DFT results

tetragonal Rh2UGe2 (P4/nmm) was studied in DFT (PBEsol) (remark: not the ground state), where its a-axis length equals 4.129 angstrom, its unit-cell parameter c equals 10.01 angstrom, its crystal density equals 11.47 g/cc and its average nearest-neighbor distance equals 2.555 angstrom.
orthorhombic NiCoSi4 (Pmmn) (under biaxial strain of +1.5% in the (100) plane) was studied in r2SCAN meta-GGA, where its a-axis length equals 3.718 angstrom, its b-axis lattice constant equals 5.423 angstrom, its unit-cell parameter c equals 7.649 angstrom, its crystal density equals 4.951 g/cc, its average nearest-neighbor distance equals 2.304 angstrom and its shortest bond length from Co to its first coordination sphere equals 2.296 angstrom.
tetragonal SnPd2SrP (I4mm) (under biaxial strain of -1.2% in the (001) plane) was studied in r2SCAN meta-GGA, where its a-axis length equals 4.401 angstrom, its unit-cell parameter c equals 10.56 angstrom, its crystal density equals 7.312 g/cc, its average nearest-neighbor distance equals 2.664 angstrom, its shortest bond length from Sn to its first coordination sphere equals 2.667 angstrom and its maximum distance from Sn to its first-shell neighbors equals 2.672 angstrom.
CoPd2 (Immm) (+1.5% biaxial strain in the (001) plane) was studied in DFT (PBEsol), where its a-axis length equals 2.720 angstrom, its b-axis lattice constant equals 3.757 angstrom, its unit-cell parameter c equals 7.978 angstrom, its crystal density equals 11.07 g/cc, its average nearest-neighbor distance equals 2.622 angstrom and its shortest bond length from Co to its first coordination sphere equals 2.659 angstrom.
Ta3W2Mo3 (Imm2) (+0.5% biaxial strain in the (010) plane) was studied in r2SCAN meta-GGA, where its a-axis length equals 3.218 angstrom, its b-axis lattice constant equals 4.544 angstrom, its unit-cell parameter c equals 18.18 angstrom, its crystal density equals 14.97 g/cc, its average nearest-neighbor distance equals 2.743 angstrom and its shortest bond length from W to its first coordination sphere equals 2.702 angstrom.
MgHg2Be2Se5 (I-4m2) was studied in HSE06 hybrid DFT, where its a-axis length equals 3.974 angstrom, its unit-cell parameter c equals 29.59 angstrom, its crystal density equals 5.959 g/cc and its average nearest-neighbor distance equals 2.438 angstrom.
EuAgSeF (P4/nmm) was studied in DFT (PBEsol), where its a-axis length equals 4.055 angstrom, its unit-cell parameter c equals 9.109 angstrom, its crystal density equals 7.933 g/cc and its average nearest-neighbor distance equals 2.620 angstrom. When it is measured, a = 4.154 Å (powder, Rietveld refinement).
Within r2SCAN meta-GGA, monoclinic UCsO3Br (P2_1/m) is found to have an a-axis length of 7.820 angstrom, a b-axis lattice constant of 4.186 angstrom, a unit-cell parameter c of 9.237 angstrom, a crystal density of 5.661 g/cc, an average nearest-neighbor distance of 2.297 angstrom and a β (conventional cell) of 104.6 deg.
Within r2SCAN meta-GGA, tetragonal Zn2Rh4TiGe (P4/mmm) (100% unlike-species pairs, P4/mmm ordering) is found to have an a-axis length of 4.214 angstrom, a unit-cell parameter c of 6.124 angstrom, a crystal density of 10.12 g/cc and an average nearest-neighbor distance of 2.592 angstrom.
Ta11NbCr4 (Pm-3m) (-1% uniaxial strain along [111]) was studied in r2SCAN meta-GGA, where its a-axis length equals 6.396 angstrom, its crystal density equals 14.55 g/cc, its average nearest-neighbor distance equals 2.739 angstrom, its shortest bond length from Nb to its first coordination sphere equals 2.739 angstrom, its maximum distance from Nb to its first-shell neighbors equals 2.769 angstrom and its average lateral strain equals 0.443 %.
Within r²SCAN+D3(BJ), triclinic C11H15AuCl2N2O2 (P1) is found to have an a-axis length of 5.789 angstrom, a b-axis lattice constant of 6.262 angstrom, a unit-cell parameter c of 9.791 angstrom, a crystal density of 2.422 g/cc and an average nearest-neighbor distance of 1.215 angstrom.
Within r2SCAN meta-GGA, InBi2 (P6/mmm) (+0.8% uniaxial strain along [1-100]) is found to have an a-axis length of 5.742 angstrom, a unit-cell parameter c of 3.321 angstrom, a crystal density of 9.412 g/cc, an average nearest-neighbor distance of 3.306 angstrom, a shortest bond length from Bi to its first coordination sphere of 3.298 angstrom and a maximum distance from Bi to its first-shell neighbors of 3.731 angstrom.
Within r2SCAN meta-GGA, B2 InPd (under biaxial strain of +3% in the (111) plane) is found to have an a-axis length of 3.314 angstrom, a crystal density of 10.11 g/cc, an average nearest-neighbor distance of 2.770 angstrom, a shortest bond length from In to its first coordination sphere of 2.770 angstrom, a maximum distance from In to its first-shell neighbors of 2.902 angstrom and an out-of-plane strain ε⊥ for the (111) orientation of -2.228 %. As measured, unstrained InPd (Pm-3m) has a = 3.243 Å.
orthorhombic AuCaBa2 (Pmmn) was studied in r2SCAN meta-GGA (remark: doubtful), where its a-axis length equals 4.256 angstrom.
monoclinic CdKFBrCl (Pm) (43% unlike-species pairs, Pm ordering) was studied in r2SCAN meta-GGA, where its a-axis length equals 7.461 angstrom, its b-axis lattice constant equals 4.048 angstrom, its unit-cell parameter c equals 9.766 angstrom, its crystal density equals 3.488 g/cc and its average nearest-neighbor distance equals 2.457 angstrom.
Within r2SCAN meta-GGA, TiMoGe (Pnma) (at 7.5 GPa) is found to have an a-axis length of 6.708 angstrom, a b-axis lattice constant of 3.345 angstrom, a unit-cell parameter c of 8.142 angstrom, a crystal density of 7.870 g/cc, an average nearest-neighbor distance of 2.536 angstrom and a shortest bond length from Ti to its first coordination sphere of 2.606 angstrom.
Within r2SCAN meta-GGA, tetragonal Ga4ScLuLa2 (P4/mmm) is found to have an a-axis length of 5.076 angstrom, a unit-cell parameter c of 7.171 angstrom, a crystal density of 6.981 g/cc and an average nearest-neighbor distance of 3.035 angstrom.
monoclinic C2H12N12O4 (C2/c) was studied in HSE06+D3, where its a-axis length equals 20.38 angstrom, its b-axis lattice constant equals 4.304 angstrom, its unit-cell parameter c equals 14.96 angstrom, its crystal density equals 1.644 g/cc, its average nearest-neighbor distance equals 1.131 angstrom and its β (conventional cell) equals 124.3 deg. As measured, it has a = 20.62, b = 4.31, c = 15.051 Å (173 K, X-ray diffraction, on the paper's own axes).
Within DFT (PBEsol), monoclinic PtPd4Mn (C2/m) (under biaxial strain of +3% in the (001) plane) is found to have an a-axis length of 4.881 angstrom, a b-axis lattice constant of 8.440 angstrom, a unit-cell parameter c of 4.654 angstrom, a crystal density of 12.50 g/cc, an average nearest-neighbor distance of 2.711 angstrom and a shortest bond length from Pt to its first coordination sphere of 2.712 angstrom.
Within rVV10, monoclinic Hf2VSeS5 (Cm) is found to have an a-axis length of 6.216 angstrom, a b-axis lattice constant of 10.73 angstrom, a unit-cell parameter c of 5.865 angstrom, a crystal density of 5.493 g/cc, an average nearest-neighbor distance of 2.472 angstrom and a β (conventional cell) of 90.55 deg.
orthorhombic RuFeN4 (P2_12_12) was studied in r2SCAN meta-GGA, where its a-axis length equals 3.936 angstrom, its b-axis lattice constant equals 4.758 angstrom, its unit-cell parameter c equals 5.313 angstrom, its crystal density equals 7.106 g/cc and its average nearest-neighbor distance equals 1.550 angstrom.
Within r2SCAN meta-GGA, tetragonal Ga2Cr5Ti (P-4m2) is found to have an a-axis length of 4.650 angstrom, a unit-cell parameter c of 4.583 angstrom and a crystal density of 7.496 g/cc.
Within rVV10, triclinic VS3 (P-1) is found to have an a-axis length of 3.360 angstrom, a b-axis lattice constant of 4.915 angstrom, a unit-cell parameter c of 9.196 angstrom, a crystal density of 3.321 g/cc, an average nearest-neighbor distance of 2.224 angstrom and a shortest bond length from V to its first coordination sphere of 2.425 angstrom.
tetragonal AlPd7 (I4/mmm) (under biaxial strain of +0.8% in the (001) plane) was studied in r2SCAN meta-GGA, where its a-axis length equals 3.919 angstrom, its unit-cell parameter c equals 15.41 angstrom, its crystal density equals 10.83 g/cc, its average nearest-neighbor distance equals 2.719 angstrom, its shortest bond length from Pd to its first coordination sphere equals 2.701 angstrom and its maximum distance from Pd to its first-shell neighbors equals 2.807 angstrom.
monoclinic C4H10Cl2N6O4Zn (P2_1/c) (2 GPa) was studied in r2SCAN meta-GGA, where its a-axis length equals 7.974 angstrom, its b-axis lattice constant equals 7.200 angstrom, its unit-cell parameter c equals 11.30 angstrom, its crystal density equals 2.207 g/cc, its average nearest-neighbor distance equals 1.210 angstrom and its shortest bond length from H to its first coordination sphere equals 1.011 angstrom. In the lab, C4H10Cl2N6O4Zn (P21/c) shows a = 8.02, b = 7.26, c = 11.54 Å (X-ray diffraction, on the paper's own axes).
tetragonal Ag3Au4Pd (I4/mmm) (under biaxial strain of -1.2% in the (001) plane) was studied in r2SCAN meta-GGA, where its a-axis length equals 4.040 angstrom, its unit-cell parameter c equals 16.63 angstrom, its crystal density equals 14.91 g/cc, its average nearest-neighbor distance equals 2.857 angstrom, its shortest bond length from Au to its first coordination sphere equals 2.856 angstrom and its maximum distance from Au to its first-shell neighbors equals 2.924 angstrom.
Within r2SCAN meta-GGA, Sc4ZrAg (P4/mmm) (+0.8% biaxial strain in the (001) plane) is found to have an a-axis length of 3.266 angstrom, a unit-cell parameter c of 13.07 angstrom, a crystal density of 4.515 g/cc, an average nearest-neighbor distance of 3.076 angstrom, a shortest bond length from Zr to its first coordination sphere of 3.198 angstrom and a maximum distance from Zr to its first-shell neighbors of 3.266 angstrom.
Within r²SCAN+D3(BJ), orthorhombic C2N2Te2Se (Pnma) (1 GPa) is found to have an a-axis length of 10.46 angstrom, a b-axis lattice constant of 14.03 angstrom, a unit-cell parameter c of 4.364 angstrom, a crystal density of 4.004 g/cc, an average nearest-neighbor distance of 1.614 angstrom and a mean distance between the Te site and its first-shell neighbors of 2.062 angstrom.
Within r²SCAN+D3(BJ), triclinic C6H3F5O3Se (P-1) (1.5 GPa) is found to have an a-axis length of 4.537 angstrom, a b-axis lattice constant of 4.966 angstrom, a unit-cell parameter c of 16.79 angstrom, a crystal density of 2.643 g/cc, an average nearest-neighbor distance of 1.278 angstrom and a shortest bond length from Se to its first coordination sphere of 1.657 angstrom.
trigonal RhFeBaO6 (P312) (3 GPa) was studied in DFT (PBEsol) (remark: doubtful), where its a-axis length equals 5.049 angstrom, its unit-cell parameter c equals 5.427 angstrom, its crystal density equals 5.434 g/cc, its average nearest-neighbor distance equals 1.920 angstrom, its shortest bond length from O to its first coordination sphere equals 1.823 angstrom and its maximum distance from O to its first-shell neighbors equals 1.921 angstrom.
tetragonal xenon difluoride (XeF2) (I4/mmm) (4 GPa) was studied in HSE06+D3, where its a-axis length equals 3.984 angstrom, its unit-cell parameter c equals 6.923 angstrom, its crystal density equals 5.117 g/cc, its average nearest-neighbor distance equals 1.992 angstrom, its shortest bond length from Xe to its first coordination sphere equals 1.992 angstrom and its maximum distance from Xe to its first-shell neighbors equals 1.992 angstrom. Experimentally, XeF2 (I4/mmm) at ambient pressure has a = 4.315, c = 6.99 Å (diffraction). Experimentally, XeF2 (tetragonal, I4/mmm) at ambient pressure has a density of 4.32 g/cm³ (single crystal, from unit cell, X-ray and neutron diffraction).
tetragonal vanadium(III) oxyfluoride (VOF) (P4_12_12) was studied in r2SCAN meta-GGA, where its a-axis length equals 4.629 angstrom, its unit-cell parameter c equals 6.106 angstrom, its crystal density equals 4.362 g/cc and its average nearest-neighbor distance equals 1.939 angstrom. When VOF (rutile, P42/mnm) is measured, the density is 4.41 g/cm³ (X-ray density, X-ray cell).